First-principles data

Task: estimate the PET-OMat-S (machine-learned potential) result for tetragonal ZrWTe8 [P422] (remark: without LO-TO splitting).
Answer: ω_max(Γ) 200 cm⁻¹

Q: What does RPBE give for monoclinic Ti8Si5Ge3 [C2/m] (remark: doubtful: it includes the strain energy of another functional's geometry)?
A: The formation energy is -0.5 eV atom⁻¹.

Task: estimate the GFN1-xTB (tight binding) result for hexagonal Ti4TeS3 [P-6m2] (sheared by +1.5% between the [1-100] and [11-20] axes).
Answer: near-Fermi-level density of states (DOS, window half-width ≈ 0.2 eV) 4.507 states/eV per atom

Q: What does PET-OMat-S (machine-learned potential) give for rhombohedral InBN2 [R3m]?
A: The average volume per atom is 11 A^3/atom.

Q: What does PBEsol0 give for ZrTiSe4 [Pmmn]?
A: The theoretical minimum direct band gap is 1.600 eV.

Q: What does DFT (PBEsol) give for tetragonal EuGaAl3 [I-4m2] (under biaxial strain of +2% in the (001) plane, other dimensions fixed) (remark: doubtful)?
A: The near-Fermi-level density of states (DOS, window half-width ≈ 0.2 eV) is 0.386 states/eV per atom and the spin polarisation in the vicinity of the Fermi level is 38.23 %.

Q: What does hybrid DFT (HSE06) give for a sheet of HfSe2 (constrained to the HfS2 lattice)?
A: The theoretical E_gap is 0.8 eV.

Q: What does DFT (PBE) give for Cu2HgSiSe4 [I-4]?
A: The average volume per atom is 23 A^3/atom.

Task: estimate the DFT (PBEsol) result for hexagonal Mg2SSe [P6_3mc].
Answer: average volume per atom 24 A^3/atom

Task: estimate the DFT (PBE) result for hexagonal Dy8MnGa3 [P6_3mc].
Answer: formation energy -0.3 eV atom⁻¹

Task: estimate the PET-MAD-S 1.6 (machine-learned potential) result for trigonal CSi3 [P3m1].
Answer: average volume per atom 15 A^3/atom

Q: What does HSEsol give for monoclinic MnSb2S4 ((001) in-plane biaxial strain of +0.75%)?
A: The theoretical E_gap is 1.6 eV.
When unstrained MnSb2S4 (phase not stated) is measured, the band gap is 1.0 eV (600 to 750 K, thermal gap, electrical conductivity).

Task: estimate the hybrid DFT (HSE06) result for cubic In4As3P [P-43m].
Answer: theoretical E_gap 0.4 eV

Task: estimate the DFT (PBEsol) result for orthorhombic Sr2PdO3 [Immm] (uniaxially strained by +1% along [001]).
Answer: lowest zone-centre optic mode frequency (negative when imaginary) -153.4 cm⁻¹

Q: What does DFT (r2SCAN) give for orthorhombic PtPdSi2 [Pmn2_1]?
A: The lattice constant a is 3.544 Å, the unit-cell parameter b is 5.596 Å, the c is 6.030 Å, the crystallographic density D_x is 9.933 g/cm³, the ⟨d_NN⟩ is 2.428 Å and the shortest Pd nearest-neighbour distance is 2.417 Å.

Q: What does DFT (PBEsol) give for orthorhombic FeCoPtNi [Pmmm] ((010) in-plane biaxial strain of +1.6%)?
A: The magnetic moment is 1.4 μB per atom.
Experiment gives unstrained FeCoPtNi (alloy, Fm-3m) a saturation moment per atom of 1.452 μB (50 K, isothermal magnetization).

Task: estimate the DFT (PBE) result for SrCoOS [Pmmm].
Answer: average volume per atom 18 A^3/atom

Task: estimate the PBE+D3(BJ) result for monoclinic BiSb3Se4Te2 [Pm] ((001) in-plane biaxial strain of -1.5%).
Answer: harmonic mean of the directional hole effective masses 0.122 m0, E_strain 3.464 meV per atom and mean in-plane stress σ_∥ (positive = tensile) -1.257 GPa

Q: What does DFT (r2SCAN) give for orthorhombic Ba2SrTi3O9 [Amm2] (uniaxially strained by -0.75% along [100])?
A: The theoretical E_gap is 2.5 eV.

Q: What does HSE06@PBE give for monoclinic Zn6STe5 [Cm] ((010) in-plane biaxial strain of +2%)?
A: The theoretical E_gap is 1.4 eV.

Q: What does DFT (PBEsol) give for monoclinic HfTa4C5 [C2/m] (uniaxially strained by -2.4% along [010])?
A: The near-Fermi-level density of states (DOS, window half-width ≈ 0.2 eV) is 0.269 states/eV per atom, the E_strain is 10.93 meV per atom and the σ (uniaxial, tension positive) is -13.08 GPa.

Task: estimate the DFT (PBEsol) result for RuNi3Ge2Si2 [Pm].
Answer: near-Fermi-level density of states (DOS, window half-width ≈ 0.2 eV) 0.244 states/eV per atom

Q: What does PET-OMAD-S (machine-learned potential) give for trigonal Cu3Se2Te [P3m1] ((0001) in-plane biaxial strain of -1%)?
A: The E_strain is 1.759 meV per atom and the mean in-plane stress σ_∥ (positive = tensile) is -1.387 GPa.

Q: What does RPBE give for a sheet of FeI2 (biaxial in-plane strain ε = +1.2%)?
A: The magnetic moment is 1.3 μB per atom.

Task: estimate the DFT (PBEsol) result for orthorhombic GeSi3O8 [Cmmm] ((001) in-plane biaxial strain of -1.6%).
Answer: lowest zone-centre optic mode frequency (negative when imaginary) 193.2 cm⁻¹, average high-frequency dielectric constant 3.649 and direction-averaged n(0) 1.910

Q: What does Stillinger-Weber (force field) give for rhombohedral CdZn4S5 [R3m] (uniaxially strained by +0.75% along [0001])?
A: The average volume per atom is 21 A^3/atom.

Task: estimate the PBE+D3(BJ) result for monoclinic CaMgCl4 [C2/m] (uniaxially strained by -1% along [010]).
Answer: lattice constant a 13.37 Å, unit-cell parameter b 3.798 Å, c 6.721 Å, crystallographic density D_x 2.307 g/cm³, ⟨d_NN⟩ 2.551 Å and shortest Cl nearest-neighbour distance 2.501 Å

Q: What does HSE06@PBE give for trigonal Ga5AlP6 [P3m1] (under biaxial strain of +1% in the (0001) plane, other dimensions fixed)?
A: The theoretical minimum direct band gap is 1.979 eV.

Q: What does MACE-MPA-0 (machine-learned potential) give for orthorhombic PbZrO3 [Amm2] ((001) in-plane biaxial strain of +1%)?
A: The E_strain is 2.307 meV per atom and the mean in-plane stress σ_∥ (positive = tensile) is 2.396 GPa.

Task: estimate the SevenNet-0 (machine-learned potential) result for Ba2PbWO6 [I4/m] (remark: without LO-TO splitting).
Answer: ω_max(Γ) 757 cm⁻¹

Task: estimate the DFT (PBEsol) result for CuPt-ordered InGaSb2 (at p = 1 GPa).
Answer: lowest zone-centre optic mode frequency (negative when imaginary) 31.86 cm⁻¹

Q: What does HSE06@PBE give for a sheet of PbSe?
A: The theoretical E_gap is 1.7 eV.